First-principles data

- WSbBr (P-6m2, #187), on the lattice of WAsBr: rev-vdW-DF2 theoretical band gap 0.00 eV
- NiAgCu2 (P2/m, #10): DFT (LDA) theoretical band gap 0.00 eV
- Heusler TiFe2Sn (Fm-3m, #225): vdW-DF-cx volume 13.5 Å³ per atom [experiment: volume 13.96 Å³/atom (diffraction)]
- KBa2Nb3O9 (P-3m1, #164): DFT-PBEsol lattice constant a 5.718 Å, lattice constant c 7.008 Å, density 6.163 g/cm³, mean distance to the nearest neighbour 2.183 Å